DFT results

PBEsol+D3(BJ) run on anatase TiO2 (I41/amd), +1% biaxial strain in the (001) plane finished: theoretical electronic band gap = 2.0 eV [experimental value: unstrained TiO2 (anatase, I41/amd): band gap 3.2 eV]
r2SCAN+rVV10 run on Ga₂SiTe (#156), (0001) in-plane biaxial strain of -1% (remark: doubtful: so small a gap may close between the k-points) finished: theoretical electronic band gap = 0.0 eV
HSE06@PBE run on Ga4I7 (R-3m), on the lattice of Ga4Br7 finished: theoretical electronic band gap = 1.5 eV
r2SCAN run on Ga4Sb3As (R3m) finished: theoretical electronic band gap = 0.0 eV [experimental value: GaAs0.25Sb0.75 (alloy, F-43m): band gap 0.68 eV (polycrystal, 300 K, optical)]
HSE03 run on InY₂N₃ (#71) finished: theoretical electronic band gap = 2.1 eV
r2SCAN run on Al₆Ta₃Hf₃C₁₀ (#156), at 10 GPa finished: theoretical electronic band gap = 0.0 eV
PBE run on Ga₂InGdO₆ (#8) finished: theoretical electronic band gap = 1.6 eV
HSE06 run on Zr₃SiGe₂O₁₂ (#3) finished: theoretical electronic band gap = 6.2 eV
PBE run on Co₆NbTa (#187), +1.5% [112̄0] uniaxial strain finished: theoretical electronic band gap = 0.0 eV
PBE run on nickel orthotellurate (#146) finished: theoretical electronic band gap = 0.3 eV [experimental value: optical gap 2.6 eV (roughly, the onset of strong interband transitions, at 4.2 and 300 K, from optical transmittance, on a single crystal)]
PBEsol run on Bi₃Sr₅ (#193), +0.75% [11̄00] uniaxial strain finished: theoretical electronic band gap = 0.0 eV
r2SCAN run on MnPdFe₂ (#156), +2% (0001) biaxial strain, out-of-plane dimension fixed (remark: not the ground state) finished: theoretical electronic band gap = 0.0 eV